DFT results

Q: What does DFT-r2SCAN give for HfScIr2 in Fm-3m?
A: The mean atomic volume is 17.1 Å³ per atom.

Task: estimate the DFT-r2SCAN result for Mn7Ge in Fm-3m.
Answer: mean atomic volume 15.2 Å³ per atom

Q: What does MS1 give for BiSbO2Se in Cmmm?
A: The mean atomic volume is 17.9 Å³ per atom.

Task: estimate the PET-OMat-S (machine-learned potential) result for RuPt4NiSi4 in Amm2.
Answer: mean atomic volume 14.5 Å³ per atom

Task: estimate the DFT-r2SCAN result for AgAlSiTe4 in I-4 (+1.6% uniaxial deformation along [001]).
Answer: mean atomic volume 31.2 Å³ per atom

Q: What does rigid-ion Morse (force field) give for SnSiO4 in F-43m?
A: The mean atomic volume is 22.5 Å³ per atom.

Q: What does DFT-PBEsol give for Ba5As2OSe in P4/mmm?
A: The mean atomic volume is 33.9 Å³ per atom.

Q: What does r2SCAN+rVV10 give for Ta4Pt5Pd in P4/mmm?
A: The mean atomic volume is 15.8 Å³ per atom.

Q: What does EAM (force field) give for Ta2W5 in C2/m (+3% (001) biaxial strain)?
A: The mean atomic volume is 17.0 Å³ per atom.

Q: What does revTPSS give for Al2Zr2TeSe in P4mm (-1% (110) biaxial strain)?
A: The mean atomic volume is 21.4 Å³ per atom.

Q: What does DFT-HSE06 give for ZnRhSi2 in P4/nmm (+4.5% uniaxial strain along [010])?
A: The mean atomic volume is 14.6 Å³ per atom.

Q: What does DFT-r2SCAN give for Ir3Te2 in R32?
A: The mean atomic volume is 20.1 Å³ per atom.

Q: What does PET-OMat-S (machine-learned potential) give for Ga2Al2NSb3 in Cm?
A: The mean atomic volume is 23.8 Å³ per atom.

Task: estimate the DFT-PBEsol result for Pb3CdSe4 in I4/mmm (under 6 GPa pressure).
Answer: mean atomic volume 24.6 Å³ per atom

Q: What does DFT-PBEsol give for TaVP2O10 in P4mm (under 4 GPa pressure)?
A: The mean atomic volume is 11.2 Å³ per atom.

Task: estimate the DFT-PBEsol result for Pd2CdIn5 in Amm2 (under 2 GPa pressure).
Answer: mean atomic volume 20.2 Å³ per atom

Task: estimate the mBEEF result for barium bismuth oxide in Pm-3m (under 8 GPa pressure).
Answer: mean atomic volume 15.8 Å³ per atom
Measurements on BaBiO3 (C2/m) at ambient pressure find a volume of 16.42 Å³/atom (diffraction).

Q: What does DFT-HSE06 give for K3Ba6SbP2O3 in C2/m?
A: The mean atomic volume is 29.0 Å³ per atom.

Task: estimate the DFT-PBEsol result for Pd4CuIn5 in P3m1 (-1% biaxial strain in the (0001) plane).
Answer: mean atomic volume 18.0 Å³ per atom

Task: estimate the PET-OMAD-S+D3(BJ) (machine-learned potential) result for HBr phase III in Cmc21.
Answer: mean atomic volume 19.5 Å³ per atom
In the lab, it shows a volume of 23.36 Å³/atom (diffraction).

Q: What does WC give for SrPtP6 in C2/m?
A: The mean atomic volume is 20.8 Å³ per atom.

Task: estimate the DFT-r2SCAN result for Mn6SiGeC2 in I-42m.
Answer: mean atomic volume 11.5 Å³ per atom

Task: estimate the DFT-PBEsol result for Zr2CoPtSi2 in C2/m.
Answer: mean atomic volume 15.3 Å³ per atom

Task: estimate the DFT-PBEsol result for Cd6SnS3Se4 in Cm.
Answer: mean atomic volume 21.7 Å³ per atom